{"compound": "L21 Co2GaMn", "system": "+4.5% uniaxial strain along [111]", "method": "HSE06", "remark": "doubtful", "volume [Å³ per atom]": 14.0}
{"compound": "VW2", "space_group": "P-3m1", "method": "r²SCAN", "volume [Å³ per atom]": 15.0}
{"compound": "AuNiTe2", "space_group": "R-3m", "method": "SevenNet-l3i5 (machine-learned potential)", "volume [Å³ per atom]": 22.0}
{"compound": "Li2O3Rb", "space_group": "Imm2", "method": "r²SCAN", "volume [Å³ per atom]": 14.0}
{"compound": "InGaTe", "space_group": "P3m1", "method": "PET-OMAD-S (machine-learned potential)", "volume [Å³ per atom]": 26.4}
{"compound": "GaBiSe", "space_group": "P21/m", "method": "r2SCAN+rVV10", "volume [Å³ per atom]": 29.6}
{"compound": "GeS2", "space_group": "I-42d", "system": "+1.2% biaxial strain in the (110) plane", "method": "HISS", "volume [Å³ per atom]": 24.3, "experiment": "unstrained GeS2 (I-42d): volume 22.88 Å³/atom (diffraction)"}
{"compound": "HfScTi2P2", "space_group": "P4mm", "method": "r2SCAN+SOC", "volume [Å³ per atom]": 16.2}
{"compound": "ZrTi5C6", "space_group": "P4/mmm", "method": "r²SCAN", "volume [Å³ per atom]": 10.7}
{"compound": "BeCdO2", "space_group": "P-4m2", "method": "HSE06", "volume [Å³ per atom]": 10.8}
{"compound": "Ag2ClHO", "space_group": "P4mm", "method": "rVV10", "volume [Å³ per atom]": 15.6}
{"compound": "AuB2Ti2", "space_group": "Cmmm", "method": "PET-OMAD-S (machine-learned potential)", "volume [Å³ per atom]": 11.5}
{"compound": "orthorhombic B19 NiTi", "method": "TM", "volume [Å³ per atom]": 13.2, "experiment": "NiTi (P21/m): volume 13.73 Å³/atom (diffraction)"}
{"compound": "AlAs", "space_group": "P42/mnm", "system": "-3.6% uniaxial strain along [110]", "method": "PBEsol", "volume [Å³ per atom]": 23.7, "experiment": "unstrained AlAs (F-43m): volume 22.67 Å³/atom (diffraction)"}
{"compound": "As3Ga3InSb", "space_group": "Pm", "method": "HSE06", "volume [Å³ per atom]": 25.7}
{"compound": "Ge3N8SiSn2", "space_group": "R3m", "system": "-1.5% uniaxial strain along [0001]", "method": "PBEsol", "volume [Å³ per atom]": 10.7}